Calculated properties

Task: estimate the r²SCANh result for YBCO (Ba2YCu3O7).
Answer: bulk modulus B_0 126 GPa
Experiment gives Ba2YCu3O7 (Pmmm) a bulk modulus of 114.8 GPa (single crystal, high-pressure X-ray diffraction).

Q: What does PBEsol, Reuss's bound at 300 K, on the crystal relaxed again in that give for B1 KI?
A: The bulk modulus B_0 is 10 GPa.
As measured, it has a bulk modulus of 11.76 GPa (adiabatic).

Task: estimate the vdW-DF3-opt2 result for cubic perovskite KNbO₃.
Answer: bulk modulus B_0 186 GPa
In experiments on KNbO3 (perovskite, Amm2), the bulk modulus is 138 GPa.

Q: What does SCAN give for calcite CaCO₃ [R3̄c, no. 167]?
A: The bulk modulus B_0 is 85 GPa.
Experiment gives CaCO3 (R-3c) a bulk modulus of 76.8 GPa (calcite, isotropic polycrystalline average).

Q: What does r²SCAN+D4, Reuss's bound, as under hydrostatic pressure give for β-GaS [P63/mmc]?
A: The bulk modulus B_0 is 28 GPa.
Measurements on it find a bulk modulus of 37 GPa.

Q: What does vdW-DF2 give for Ta₂AlC MAX phase [P6₃/mmc, no. 194]?
A: The bulk modulus B_0 is 176 GPa.
Experiment gives it a bulk modulus of 251 GPa (by compression in a diamond-anvil cell).

Task: estimate the GGA-PBE result for L12 LiAl₃.
Answer: bulk modulus B_0 64 GPa

Q: What does r²SCAN+rVV10 give for orthorhombic Bi₂S₃?
A: The bulk modulus B_0 is 36 GPa.
In the lab, Bi2S3 (Pnma) shows a bulk modulus of 36.6 GPa (pressure-volume equation of state).

Task: estimate the BEEF-vdW result for Mo.
Answer: bulk modulus B_0 257 GPa
Experimentally, it has a bulk modulus of 261 GPa (293 K).

Q: What does SCAN give for scheelite-type CaMoO4 [I41/a]?
A: The bulk modulus B_0 is 85 GPa.
Experiment gives it a bulk modulus of 80.5 GPa (single crystal, 298 K, Reuss value from single-crystal elastic constants).

Task: estimate the vdW-DF-cx result for A15 V₃Ge [Pm3̄n, no. 223].
Answer: bulk modulus B_0 200 GPa
Experimentally, it has a bulk modulus of 173 GPa (4.2 K).

Q: What does optB88-vdW give for rutile-type FeF₂?
A: The bulk modulus B_0 is 103 GPa.
When it is measured, the bulk modulus is 99.6 GPa (rutile, isothermal, ultrasonic).

Task: estimate the revTPSS, Reuss's bound, as under hydrostatic pressure result for CsH₂PO₄ [P2₁/m, no. 11].
Answer: bulk modulus B_0 18 GPa

Task: estimate the HSE result for orthorhombic perovskite NaOsO₃.
Answer: bulk modulus B_0 171 GPa
In experiments on it, the bulk modulus is 152 GPa (orthorhombic perovskite, synchrotron XRD compression to 41 GPa).

Task: estimate the RPBE result for TbN [Fm-3m].
Answer: bulk modulus B_0 148 GPa
In the lab, it shows a bulk modulus of 176 GPa (high-pressure X-ray powder diffraction to 43 GPa).

Task: estimate the B3LYP, Reuss's bound, as under hydrostatic pressure result for EuMnO3 [Pnma].
Answer: bulk modulus B_0 129 GPa
Experimentally, EuMnO3 (Pnma) has a bulk modulus of 185 GPa (orthorhombic, 298 K, Birch-Murnaghan fit, K0' free, high-pressure synchrotron XRD).

Q: What does PBE+D3 give for ilmenite-type MgSiO₃?
A: The bulk modulus B_0 is 199 GPa.
In the lab, MgSiO3 (R-3) shows a bulk modulus of 212 GPa (ilmenite, 300 K).

Task: estimate the revPBE result for EuF₂ [Fm3̄m, no. 225].
Answer: bulk modulus B_0 57 GPa
Experiment gives it a bulk modulus of 64.4 GPa (fluorite, 300 K, adiabatic, ultrasonic pulse).

Task: estimate the LAK result for rock-salt HfC.
Answer: bulk modulus B_0 249 GPa
In the lab, it shows a bulk modulus of 242 GPa (room-temperature experiment of Brown et al. 1966).

Task: estimate the r²SCAN result for rhombohedral BiFeO3 [R3c].
Answer: bulk modulus B_0 111 GPa
Experiment gives BiFeO3 (R3c) a bulk modulus of 100 GPa (powder, synchrotron XRD in a diamond anvil cell at room temperature).

Task: estimate the vdW-DF2 result for V₂AlC MAX phase [P6₃/mmc, no. 194].
Answer: bulk modulus B_0 154 GPa
When V2AlC (P63/mmc) is measured, the bulk modulus is 152 GPa (polycrystal, ultrasonic speeds of sound).

Task: estimate the HSEsol result for GdAlO₃ perovskite.
Answer: bulk modulus B_0 212 GPa
Experimentally, GdAlO3 (Pnma) has a bulk modulus of 191 GPa (orthorhombic perovskite, single crystal, single-crystal XRD).

Task: estimate the r²SCAN0, Reuss's bound, as under hydrostatic pressure result for BaZnF₄ [Cmc2₁, no. 36].
Answer: bulk modulus B_0 60 GPa

Q: What does vdW-DF2 give for hexagonal TiB₂?
A: The bulk modulus B_0 is 232 GPa.
In experiments on it, the bulk modulus is 256 GPa (hexagonal, from single-crystal elastic constants).

Q: What does BLYP give for pyrite-type PtSb₂?
A: The bulk modulus B_0 is 81 GPa.

Q: What does SCAN give for Cr₂GeC MAX phase?
A: The bulk modulus B_0 is 135 GPa.
In experiments on it, the bulk modulus is 169 GPa (anvil cell compression).

Task: estimate the BLYP result for CeRhAs [Pnma, no. 62].
Answer: bulk modulus B_0 86 GPa
Experiment gives it a bulk modulus of 70 GPa (250 K, synchrotron powder XRD in a diamond anvil cell to 2.5 GPa).

Q: What does optB88-vdW give for CaGeO₃ perovskite [Pnma, no. 62]?
A: The bulk modulus B_0 is 173 GPa.
Experiment gives CaGeO3 (Pnma) a bulk modulus of 194 GPa (orthorhombic perovskite, single crystal, high-pressure single-crystal X-ray diffraction).

Task: estimate the optB86b-vdW result for cubic Hf₃N₄ [I4̄3d, no. 220].
Answer: bulk modulus B_0 249 GPa
In experiments on it, the bulk modulus is 227 GPa (powder, compression measurements).

Q: What does r²SCAN give for rock-salt LiBr [Fm-3m]?
A: The bulk modulus B_0 is 28 GPa.
In experiments on it, the bulk modulus is 23.8 GPa (rocksalt, 293 K).

Task: estimate the r²SCAN result for AlB2-type TaB₂.
Answer: bulk modulus B_0 318 GPa
In the lab, TaB2 (P6/mmm) shows a bulk modulus of 336.3 GPa (AlB2-type hexagonal, powder, equation of state from high-pressure X-ray diffraction).

Task: estimate the LAK result for Be [P63/mmc].
Answer: bulk modulus B_0 127 GPa
When it is measured, the bulk modulus is 116 GPa.